DFT results

crystal & symmetry & case & theory & remark & result & experimental value \\
\hline
CdPbSe$_{2}$ & R$\bar{3}$m & - & PET-OMat-S (machine-learned potential) & without LO-TO splitting & top optical phonon 152 cm-1 & - \\
rutile-type osmium dioxide & - & under 2.5 GPa & PBEsol & - & bulk modulus 326 GPa & - \\
bismuth oxyselenide (Bi$_{2}$O$_{2}$Se) & I4/mmm & - & PBEsol & - & lattice constant a 3.874 Å; lattice constant c 12.15 Å; density 9.635 g/cm³; mean distance to the nearest neighbour 2.504 Å; shortest distance from Bi to its first shell of neighbours 2.315 Å; longest distance from Bi to its first shell of neighbours 2.315 Å & a = 3.88, c = 12.16 Å (tetragonal layered) \\
SnPtO$_{2}$ & R$\bar{3}$m & - & r²SCAN & - & density of states within about 0.2 eV of the Fermi level 0.351 states/eV per atom; Drude plasma energy (mean over directions) 4.602 eV; Drude plasma energy (in the basal plane) 5.397 eV; Drude plasma energy (along c) 2.297 eV; resistivity times mean free path, ρλ (mean over directions) 14.28 10⁻¹⁶ Ω m²; resistivity times mean free path, ρλ (in the basal plane) 10.38 10⁻¹⁶ Ω m² & - \\